{"compound": "V4C", "space_group": "#221", "method": "DFT (PBE)", "formation energy from the elements [eV per atom]": -0.14}
{"compound": "cubic SnMg2", "experimental value": "volume 25.80 Å³/atom (diffraction)", "method": "DFT (r2SCAN)", "atomic volume [Å³ per atom]": 25.8}
{"compound": "B4N3P", "space_group": "Cm", "system": "+3.6% shear strain between [010] and [100]", "method": "DFT (PBE)", "remark": "doubtful", "average electron effective mass [m0]": 0.56}
{"compound": "TeMoO6", "system": "2D sheet", "method": "DFT (PBE)", "remark": "doubtful", "density of electronic states g(E) within roughly 0.2 eV on either side of the Fermi level [states/eV per atom]": 0.194}
{"compound": "bcc Fe", "space_group": "Im-3m", "experimental value": "ordered moment 2.2 μB (for Fe, neutron scattering)", "method": "DFT (PBE)", "density of electronic states g(E) within roughly 0.2 eV on either side of the Fermi level [states/eV per atom]": 0.962, "average band velocity magnitude at E_F [10⁵ m/s]": 3.970, "spin polarization near E_F [%]": 47.18, "largest local magnetic moment (spin contribution) [μ_B]": 2.221}
{"compound": "AgCuAl", "space_group": "Imm2", "system": "+3% uniaxial strain along [001], other dimensions held", "method": "DFT (PBEsol)", "density of electronic states g(E) within roughly 0.2 eV on either side of the Fermi level [states/eV per atom]": 0.248, "average band velocity magnitude at E_F [10⁵ m/s]": 10.81}
{"compound": "ordered Na0.25Rb0.75H", "space_group": "#47", "system": "-0.5% uniaxial strain parallel to [010]", "method": "DFT-LDA", "calculated band-gap energy [eV]": 1.69}
{"compound": "SnCu3", "space_group": "#194", "system": "-1% equibiaxial strain in (0001)", "method": "DFT-LDA", "remark": "doubtful", "energy relative to the unstrained structure [meV per atom]": 1.644}
{"compound": "PtCo3Si4", "space_group": "#146", "system": "applied [11-20]–[0001] shear of +1.12%", "method": "DFT (PBEsol)", "density of electronic states g(E) within roughly 0.2 eV on either side of the Fermi level [states/eV per atom]": 0.432, "energy relative to the unstrained structure [meV per atom]": 0.354, "shear stress [GPa]": 0.919}
{"compound": "Bi2InScO6", "space_group": "#146", "method": "r2SCAN0", "calculated min. direct gap [eV]": 5.436}
{"compound": "hexagonal CdSe", "system": "-1.2% equibiaxial strain in (0001)", "method": "PET-OMAD-S (machine-learned potential)", "remark": "without LO-TO splitting", "maximum zone-center phonon frequency (no LO-TO splitting) [cm-1]": 186}
{"compound": "TiZrHfN3", "space_group": "#107", "system": "+2.25% equibiaxial strain in (100)", "method": "DFT (PBE)", "density of electronic states g(E) within roughly 0.2 eV on either side of the Fermi level [states/eV per atom]": 0.350}
{"compound": "InScY2N4", "space_group": "#119", "method": "DFT (r2SCAN)", "atomic volume [Å³ per atom]": 13.4}
{"compound": "NbFeBa2O6", "space_group": "#123", "system": "ordered P4/mmm structure with 67% unlike-atom pairs", "method": "hybrid DFT (HSE06)", "largest local magnetic moment (spin contribution) [μ_B]": 4.231}
{"compound": "wurtzite SiC", "experimental value": "SiC (3-layer polytype, F-43m): highest zone-centre phonon 795 cm⁻¹ (Raman)", "method": "Tersoff (force field)", "remark": "without LO-TO splitting", "maximum zone-center phonon frequency (no LO-TO splitting) [cm-1]": 990}
{"compound": "ordered PtGe0.25Si0.75", "space_group": "#160", "method": "DFT-LDA", "density of electronic states g(E) within roughly 0.2 eV on either side of the Fermi level [states/eV per atom]": 0.236}
{"compound": "ordered Mg0.5Cd0.5Cl2", "system": "2D sheet, uniaxial strain ε_yy = +4%, y in-plane and ⊥ shortest lattice vector", "method": "hybrid DFT (HSE06)", "conduction band minimum below the vacuum level [eV]": 3.11}
{"compound": "LuYO3", "space_group": "#221", "method": "TPSS", "m_h* (harmonic average over directions) [m0]": 0.731}
{"compound": "Ga6PAs5", "space_group": "P3m1", "system": "on the lattice of Al6PAs5", "method": "DFT (PBEsol)", "m_h* (harmonic average over directions) [m0]": 0.082}
{"compound": "CuTi", "space_group": "#129", "method": "DFT (r2SCAN)", "density of electronic states g(E) within roughly 0.2 eV on either side of the Fermi level [states/eV per atom]": 0.546, "average band velocity magnitude at E_F [10⁵ m/s]": 4.051}
{"compound": "half-Heusler PtMnSb", "experimental value": "volume 19.81 Å³/atom (diffraction)", "method": "DFT (PBEsol)", "atomic volume [Å³ per atom]": 19.3}
{"compound": "Ni2MnO3", "space_group": "#164", "method": "DFT (PBE)", "density of electronic states g(E) within roughly 0.2 eV on either side of the Fermi level [states/eV per atom]": 0.810, "spin polarization near E_F [%]": -2.73, "largest local magnetic moment (spin contribution) [μ_B]": 4.099}
{"compound": "AlIn5N4As2", "space_group": "#8", "method": "PET-OMAD-S (machine-learned potential)", "atomic volume [Å³ per atom]": 18.2}
{"compound": "ordered W0.75Mo0.25O3", "space_group": "#75", "method": "DFT (PBEsol)", "atomic volume [Å³ per atom]": 13.5}